When HfZr3Ti3Mg (P3m1) is calculated with DFT (PBEsol), the energy of formation is 0.08 eV per atom.
We ran SevenNet-0+D3(BJ) (machine-learned potential) on orthorhombic Ba4Mg4AsP3O2 (Amm2) (-4.5% biaxial strain in (010), no Poisson relaxation) and found that its energy relative to the unstrained cell is 24.88 meV/atom and its mean in-plane stress, positive in tension is -4.698 GPa.
When rhombohedral NaBrF6 (R-3m) is calculated with AM05, the hole mass (harmonic mean over directions) is 1.464 m_e.
When tetragonal Ta2RuGe2 (P4/mbm) is calculated with BEEF-vdW, the computed band gap is 0.00 eV.
When VFeCoPd (Pmmm) is calculated with r2SCAN meta-GGA (remark: doubtful), the volume is 12.8 Å³ per atom.
When Ge2Al2S5 (P-3m1) is calculated with DFT-LDA, the density of states within about 0.2 eV of the Fermi level is 0.057 states/eV per atom.
When tetragonal HfRu2Cu (P4/mmm) (under an applied pressure of 12 GPa) is calculated with r2SCAN meta-GGA, the density of states within about 0.2 eV of the Fermi level is 0.996 states/eV per atom.
When ZnBiP (P3m1) is calculated with r2SCAN meta-GGA, the energy of formation is 0.12 eV per atom.
We ran HSE06 hybrid DFT on Ti5Co2 (C2/c) (at 15 GPa) and found that its computed band gap is 0.00 eV.
We ran HSEsol on La4RhLi3 (Pmm2) (on the lattice of La4RhCu3) and found that its density of states within about 0.2 eV of the Fermi level is 0.651 states/eV per atom.
We ran HSE06 hybrid DFT on PbZrO3 (Amm2) (+1.5% uniaxial strain along [001]) and found that its volume is 14.7 Å³ per atom. Experiment gives unstrained PbZrO3 (Amm2) a volume of 14.36 Å³/atom (diffraction).
When monoclinic BaCoSeSO8 (Cm) (120° spin-spiral state) is calculated with vdW-DF-cx+U (remark: doubtful), the energy relative to the parallel start is 0.104 meV per Co atom.
We ran HSE06 hybrid DFT on tetragonal NaGaGeSe4 (I-4) and found that its volume is 27.7 Å³ per atom.
When PbZnTe2 (R3m) is calculated with PET-OMat-S+D3(BJ) (machine-learned potential), the volume is 33.8 Å³ per atom.
When cubic Rh3Co (Pm-3m) is calculated with OFR2, the net moment is 0.75 μB per atom.
When C5H6N4O (P21) is calculated with r²SCAN+D3(BJ)-ATM (remark: doubtful), the hole mass (harmonic mean over directions) is 7.928 m_e.
When monoclinic C10H4N4S4 (P2_1/c) (under an applied pressure of 6 GPa) is calculated with rVV10, the volume is 10.5 Å³ per atom. When C10H4N4S4 (P21/c) at ambient pressure is measured, the volume is 13.06 Å³/atom (291 K, diffraction).
When NiTaF6 (I4/mmm) is calculated with DFT-LDA, the net moment is 0.13 μB per atom.
When tetragonal FeRh4In5 (P4/mmm) (keeping the FeCo4In5 lattice) is calculated with r2SCAN meta-GGA (remark: doubtful), the net moment is 0.22 μB per atom.
When tetragonal IrAl8 (I4/mmm) is calculated with HISS, the density of states within about 0.2 eV of the Fermi level is 0.357 states/eV per atom.
We ran MACE-MPA-0 (machine-learned potential) on tetragonal YbSb2O4I (P4/mmm) (remark: without LO-TO splitting) and found that its top optical phonon is 477 cm⁻¹.
We ran r2SCAN meta-GGA on orthorhombic BaNiGe2 (Cmcm) and found that its energy of formation is -0.47 eV per atom.
When orthorhombic ordered CuIn0.5Al0.5Se2 (Ama2) is calculated with DFT (PBEsol), the computed band gap is 0.00 eV.
We ran r2SCAN meta-GGA on Zr2CoSb (P21/m) and found that its volume is 19.8 Å³ per atom.
We ran DFT (PBEsol) on Al4B2As5Sb (P3m1) and found that its computed band gap is 0.00 eV.
When monoclinic ordered In0.625Ga0.375As (Pm) is calculated with SevenNet-l3i5 (machine-learned potential) (remark: without LO-TO splitting), the top optical phonon is 224 cm⁻¹.
When rhombohedral LiCrSe2 (R-3m) is calculated with HSE03, the net moment is 0.75 μB per atom.
When orthorhombic ordered Hf0.5Ti0.5Au4Zn3 (Cmmm) is calculated with r2SCAN meta-GGA, the longest distance from Au to its first shell of neighbours is 3.381 Å.
When hexagonal SrP (P6_3/mmc) (relaxed from the NiAs structure type) is calculated with DFT (PBEsol), the volume is 28.5 Å³ per atom. In experiments on SrP (P-62m), the volume is 28.14 Å³/atom (diffraction).
We ran HSE06+BSE on Mg6S5Te (R3) and found that its refractive index at 589 nm with excitons is 2.291.
When orthorhombic WTi2Ge3 (Amm2) is calculated with r2SCAN meta-GGA, the density of states within about 0.2 eV of the Fermi level is 0.461 states/eV per atom.
We ran LAK on cubic niobium diselenide (NbSe2) (Pa-3) (remark: doubtful: it includes the strain energy of another functional's geometry) and found that its energy relative to the trigonal prismatic (2H) structure is 465.2 meV/atom.